Q: What does r2SCAN+rVV10 give for MgHf(BO3)2 (R-3, No. 148)?
A: The magnetization M is 0.00 Bohr magnetons per atom.

Task: estimate the harmonic phonons in HSE06 (as a correction to r2SCAN's) result for SrLa2O4 (Fd-3m, No. 227).
Answer: one-dimensional root-mean-square displacement of strontium at 298 K (HSE06) 0.088 Å and centroid of the Sr partial vibrational density of states (VDOS) in HSE06 129 1/cm

Q: What does r2SCAN with the gap of HSE06, with independent particles give for Cs2MgZn2Te4 (Ibam)?
A: The optical constant k of the film at 248 nm is 1.49 and the 248 nm refractive index (RI) of the film is 2.95.

Task: estimate the Ziman's formula (on r2SCAN's electron-phonon coupling, with PBEsol's spin-orbit correction) result for TaB (I4_1/amd, No. 141) (spin-orbit: if heavy).
Answer: relative increase in electron-phonon resistivity with temperature at 300 K in r²SCAN (spin-orbit correction included, if any) 0.456 % per K

Task: estimate the DFT (r2SCAN) result for SrSnS3 (Pnma, No. 62) (carriers: electrons, per-atom: 0.1).
Answer: r2SCAN superconducting transition temperature at a doping of 0.1 electrons per atom 11.4 K, r2SCAN-based critical temperature for superconductivity in anisotropic theory under n-type doping of 0.1 electrons per atom 12.4 K, r2SCAN electron-phonon coupling constant λ at a doping of 0.1 electrons per atom 0.93 and r2SCAN logarithmically averaged phonon energy ħω_log with 0.1 added electrons per atom 15.9 meV

Q: What does DFT (r2SCAN) give for VTc7 (P-6m2)?
A: The magnetization M is 0.13 Bohr magnetons per atom.

Task: estimate the DFT (r2SCAN) result for RuIrSi (Pnma).
Answer: R(58.4 nm) from TDDFT 28.9 %, R(30.4 nm) from TDDFT 1.72 %, absorption length at 58.4 nm (TDDFT) 5.5 nm and absorption length at 30.4 nm (TDDFT) 15.9 nm

Q: What does DFT (r2SCAN) give for Co2Mn10S7 (P-4m2, No. 115)?
A: The shear modulus is 27 GPa and the elastic modulus is 71 GPa.

Task: estimate the DFT (r2SCAN) result for GdBO3 (R-3c, No. 167).
Answer: bulk modulus 142 GPa
Experimentally, GdBO3 (monoclinic pseudo-vaterite, C2/c) has a bulk modulus of 170 GPa (nanostructure, 300 K, synchrotron powder XRD in diamond anvil cell).

Q: What does DFT (PBEsol) give for TbAu3In2 (P6_3/mmc, No. 194)?
A: The density ρ is 13.19 g/cc, the energy above the convex hull of competing phases is 35 meV/atom and the Fermi-level density of states is 0.26 per eV per atom.

Q: What does DFT (r2SCAN) give for Zn4B6O13 (I-43m)?
A: The calculated direct band gap is 4.23 eV.
Experiment gives it a band gap of 5.8 eV.

Task: estimate the hybrid DFT (HSE06) result for GaAlSb2 (P-4m2).
Answer: calculated direct band gap 1.26 eV